First-principles data

We ran r2SCAN on TiPtCu₂ intermetallic (space group I4/mmm, no. 139) and found that its volume is 13.5 Å³ per atom.
When K2RbPS4 (space group I-42m) is calculated with r2SCAN+SOC, the volume is 31.3 Å³ per atom.
We ran LDA on Bi₂OS₂ (space group P4/nmm, no. 129) and found that its volume is 21.2 Å³ per atom.
We ran r2SCAN on the lithium cadmium indium selenide LiCdInSe₃ (space group Cm, no. 8) and found that its volume is 27.1 Å³ per atom.
When Mg4AuTl (space group I422) is calculated with PET-OMat-S (machine-learned potential), the volume is 22.6 Å³ per atom.
We ran PET-OMAD-S (machine-learned potential) on the magnesium titanium nitride MgTiN₂ (space group R3̄m, no. 166) and found that its volume is 9.7 Å³ per atom.
When Zr8Co2NiPt (space group P422) is calculated with PBEsol, the volume is 18.2 Å³ per atom.
When altaite (PbTe) is calculated with PBEsol, the volume is 33.4 Å³ per atom. As measured, PbTe (Fm-3m) has a volume of 33.73 Å³/atom (diffraction).
When the indium gallium telluride InGaTe₃ (space group Cmc2₁, no. 36) is calculated with rVV10, the volume is 33.5 Å³ per atom.
When La3Au3SbP2H3 (space group R3) is calculated with r2SCAN, the volume is 18.9 Å³ per atom.
We ran r2SCAN on GaSb-I (+2.4% equibiaxial strain in (111)) and found that its volume is 29.9 Å³ per atom.
We ran PBEsol on Rb₂ZrClI₃Br₂ (space group Cm, no. 8) and found that its volume is 37.1 Å³ per atom.
We ran HSE06 on MgZn₃Se₃Te (space group Pmm2, no. 25) and found that its volume is 25.4 Å³ per atom.
When WIr intermetallic (space group P4/mmm, no. 123) is calculated with PET-OMat-S (machine-learned potential), the volume is 15.2 Å³ per atom. In experiments on WIr (Pmma), the volume is 14.78 Å³/atom (diffraction).
We ran HSE06+D3(BJ) on VN2S6 (space group R3) (+2.25% biaxial strain in the (0001) plane) and found that its volume is 17.0 Å³ per atom.
We ran LDA on HfNi6Sn (space group P4/mmm) and found that its volume is 12.1 Å³ per atom.
When Sc₂SbO₂ (space group I4/mmm, no. 139) is calculated with HSE06, the volume is 16.5 Å³ per atom.
We ran LDA on the niobium sulfide NbS₂ (space group C2/m, no. 12) and found that its volume is 17.8 Å³ per atom.
When Sc₂AsSe (space group R3̄m, no. 166) is calculated with r2SCAN, the volume is 20.5 Å³ per atom.
When Ti₂CuPd₅ intermetallic (space group I4/mmm, no. 139) is calculated with r2SCAN, the volume is 14.5 Å³ per atom.
We ran HSE06 on Na₂V₂Br₅Cl (space group Amm2, no. 38) (remark: not the ground state; doubtful: two programs disagree under PBEsol) and found that its volume is 30.8 Å³ per atom.
When CaSn2Sb (space group P4/mmm) is calculated with PBEsol, the volume is 26.1 Å³ per atom.
We ran r2SCAN on Ba3Be3As2PH3 (space group R3) and found that its volume is 18.2 Å³ per atom.
When Cd₂HgZnSe₃S (space group Pmm2, no. 25) is calculated with r2SCAN, the volume is 26.4 Å³ per atom.
We ran PBEsol on the potassium silver hafnium fluoride KAgHfF₆ (space group P312, no. 149) and found that its volume is 18.5 Å³ per atom.
We ran BLYP on Mg₂HgPb intermetallic (space group Fm3̄m, no. 225) and found that its volume is 24.8 Å³ per atom.
We ran AM05 on MgCdSSe (space group P3m1, no. 156) (+3% equibiaxial strain in (0001)) and found that its volume is 26.5 Å³ per atom.
When InNi₂Ga intermetallic (space group P4/mmm, no. 123) is calculated with r2SCAN, the volume is 13.5 Å³ per atom.
We ran PET-MAD-S 1.6 (machine-learned potential) on BaScTe₂F (space group P4/mmm, no. 123) and found that its volume is 28.6 Å³ per atom.
We ran HSE06 on the magnesium mercury telluride MgHg₂Te₃ (space group Cmc2₁, no. 36) and found that its volume is 34.8 Å³ per atom.
We ran HSE06 on MoAl intermetallic (space group Fd3̄m, no. 227) and found that its volume is 14.7 Å³ per atom.
We ran r2SCAN on Sn₂Pt₂S₂Te₅Se (space group Cm, no. 8) (remark: doubtful: it relaxed to a cell whose proportions differ from the given one's by over 8%) and found that its volume is 27.5 Å³ per atom.